DFT results

Compound	Space group	System	Method	Remark	Result	experiment
corundum-type Mg4Ta2O9	-	ε_biax = +0.75% in the (0001) plane	B3LYP	-	computed minimum direct energy gap 6.184 eV	-
In2GeTe	I-42d	-	PET-OMat-S (machine-learned potential)	-	wavenumber of the lowest-lying optical phonon at the Brillouin zone centre (negative if imaginary) 40.58 cm^-1	-
La3B2C2N2	C2/m	+0.5% biaxial strain in the (100) plane	r²SCAN	-	volume 16.0 Å³ per atom	-
barium indium telluride Ba2InTe4	P21/m	-	GGA-PBEsol	-	formation energy per atom -1.12 eV/atom	-
Hf4Ir3Au	Pm	-	LDA	-	DOS near EF (about ±0.2 eV) 0.643 states/eV per atom	-
TaNb2Mo2W6 intermetallic	Cm	(100) in-plane biaxial strain of -3%, no out-of-plane cell relaxation	r2SCAN+SOC	-	computed band gap 0.00 eV	-
scandium bismuth nitride Sc3BiN	Pm-3m	same cell size and shape as Sc3InN	r²SCAN	-	polycrystalline Poisson's ratio ν (Hill average) 0.292; longitudinal acoustic velocity (polycrystalline average) 5.371 km/s; speed of sound (shear waves, polycrystal) 2.911 km/s; Debye temperature ΘD from the average sound velocity 371.2 K	-
UPb	I41/amd	-	PET-OMat-S (machine-learned potential)	-	volume 27.3 Å³ per atom	volume 27.57 Å³/atom (diffraction)
Zr4Ti4CuAg3 intermetallic	I4mm	-	SOGGA	-	DOS near EF (about ±0.4 eV) 0.918 states/eV per atom	-
yttrium indium oxide Y6In3O2	I4/mmm	-	r2SCAN+D3(BJ)-ATM	-	formation energy per atom -1.52 eV/atom	-
C6H8N2O2	P21/c	under 1.5 GPa	BEEF-vdW	-	computed minimum direct energy gap 2.282 eV	-
magnesium vanadium oxide MgVO2	C2/m	-	GGA-PBEsol	-	net magnetic moment μ 0.00 Bohr magnetons per atom	-
Pt5Al6 intermetallic	Immm	-	GGA-PBEsol	doubtful: two programs disagree under PBEsol	refractive index at 193 nm 1.975	-
MgPb2ZnTe4	R3m	-	r²SCAN	doubtful: it includes the strain energy of another functional's geometry	formation energy per atom -0.52 eV/atom	-
AuS2Cl	C2221	+0.5% [100] uniaxial strain	r2SCAN+D3(BJ)	doubtful	hole effective mass (harmonic mean over directions) 0.795 m_0	-
NaClF6	R-3m	-	HSE06	-	computed band gap 4.40 eV	-